{"formula": "La2SbP", "sg": "P4/mmm", "xc": "DFT-PBEsol", "Voigt–Reuss–Hill shear modulus [GPa]": 37.20, "E_Hill [GPa]": 93.84, "highest Γ-point phonon frequency of the simulation cell [cm-1]": 169.8, "LaP–LaSb mixing energy (Fm-3m endmembers as reference) [meV/atom]": 92.00, "ν_H": 0.261, "v_L (polycrystal) [km s⁻¹]": 4.412}
{"formula": "AgAlCu2", "sg": "P-3m1", "xc": "EAM (force field)", "Voigt–Reuss–Hill shear modulus [GPa]": 24.98, "E_Hill [GPa]": 69.06, "elastic stiffness coefficient c11 [GPa]": 157.2, "elastic stiffness coefficient c12 [GPa]": 102.9, "elastic stiffness coefficient c13 [GPa]": 70.51, "elastic stiffness coefficient c33 [GPa]": 110.7}
{"formula": "Nb3Ta2", "sg": "R-3m", "xc": "PET-OMat-S (machine-learned potential)", "Voigt–Reuss–Hill shear modulus [GPa]": 20.37, "E_Hill [GPa]": 58.83, "elastic stiffness coefficient c11 [GPa]": 196.9, "elastic stiffness coefficient c12 [GPa]": 155.4, "elastic stiffness coefficient c13 [GPa]": 166.2, "elastic stiffness coefficient c33 [GPa]": 200.8}
{"formula": "rhombohedral Al4C3", "sg": "R-3m", "case": "+1.6% uniaxial strain along [0001]", "xc": "DFT-PBEsol", "Voigt–Reuss–Hill shear modulus [GPa]": 111.7, "E_Hill [GPa]": 271.1, "elastic stiffness coefficient c11 [GPa]": 328.8, "elastic stiffness coefficient c12 [GPa]": 118.0, "elastic stiffness coefficient c13 [GPa]": 48.03}
{"formula": "tetragonal lead tungstate", "xc": "PET-OMAD-S (machine-learned potential)", "Voigt–Reuss–Hill shear modulus [GPa]": 23.04, "E_Hill [GPa]": 62.30, "elastic stiffness coefficient c11 [GPa]": 106.5, "elastic stiffness coefficient c12 [GPa]": 68.65, "elastic stiffness coefficient c13 [GPa]": 50.13, "elastic stiffness coefficient c33 [GPa]": 89.05}
{"formula": "Ga3InP4", "sg": "P-4m2", "xc": "PET-OMAD-S (machine-learned potential)", "Voigt–Reuss–Hill shear modulus [GPa]": 38.36, "E_Hill [GPa]": 98.14, "elastic stiffness coefficient c11 [GPa]": 133.4, "elastic stiffness coefficient c12 [GPa]": 30.98, "elastic stiffness coefficient c13 [GPa]": 57.11, "elastic stiffness coefficient c33 [GPa]": 109.5}
{"formula": "ZnO (zinc oxide)", "case": "under uniaxial strain of +1.5% in the [0001] direction", "xc": "DFT-PBEsol", "Voigt–Reuss–Hill shear modulus [GPa]": 40.37, "E_Hill [GPa]": 110.7, "elastic stiffness coefficient c11 [GPa]": 198.0, "elastic stiffness coefficient c12 [GPa]": 120.4, "elastic stiffness coefficient c13 [GPa]": 106.8, "experimental value": "unstrained ZnO (P63mc): C11 = 207 GPa (300 K), C13 = 105.1 GPa (single crystal, 300 K); unstrained ZnO (wurtzite, P63mc): Young's modulus = 124 GPa, C12 = 118 GPa (single crystal); unstrained ZnO (zincite, P63mc): shear modulus = 46.8 GPa (single crystal, 298 K)"}
{"formula": "AsGa2InP2", "sg": "P3m1", "xc": "PET-OMat-S (machine-learned potential)", "Voigt–Reuss–Hill shear modulus [GPa]": 36.10, "E_Hill [GPa]": 90.88, "elastic stiffness coefficient c11 [GPa]": 115.3, "elastic stiffness coefficient c12 [GPa]": 38.11, "elastic stiffness coefficient c13 [GPa]": 32.18, "elastic stiffness coefficient c33 [GPa]": 129.4}